Computed values

Cs3As (space group Fm-3m) | GGA-PBEsol | volume 41.0 Å³/atom; vs experiment: Cs3As (P63cm): volume = 46.77 Å³/atom (293 K, diffraction)
cubic NbSnO4 (space group #198) | r2SCAN+rVV10 | volume 14.3 Å³/atom
orthorhombic W3ZnCd2Al6 (space group #69) | optB88-vdW | volume 16.2 Å³/atom
Sr6AsP3 (space group Cm) | HSE06 (remark: doubtful: it relaxed to a cell whose proportions differ from the given one's by over 8%) | volume 32.2 Å³/atom
orthorhombic TaNi5 (space group #65), -2.25% biaxial strain in the (001) plane | HSE06 | volume 11.2 Å³/atom
Hg4SSeTe2 (space group I-42m), -1.2% uniaxial strain along [110] | HSE06 | volume 31.4 Å³/atom
tetragonal AgAlGeS4 (space group #82) | TM | volume 21.4 Å³/atom
orthorhombic scandium orthoniobate (space group #30) | HISS | volume 11.5 Å³/atom